Computed values

[PET-MAD-S 1.6 (machine-learned potential)] TaMoSi3C5 (P3m1): cell volume per atom = 11.6 Å^3/atom
[GGA-PBEsol] MnSn (C2/m): cell volume per atom = 17.4 Å^3/atom
[r²SCAN] L21 AlNbRu2: cell volume per atom = 14.6 Å^3/atom; vs experiment: volume 14.43 Å³/atom (diffraction)
[GGA-PBEsol] rhombohedral CGeSi8 (R3m): cell volume per atom = 18.3 Å^3/atom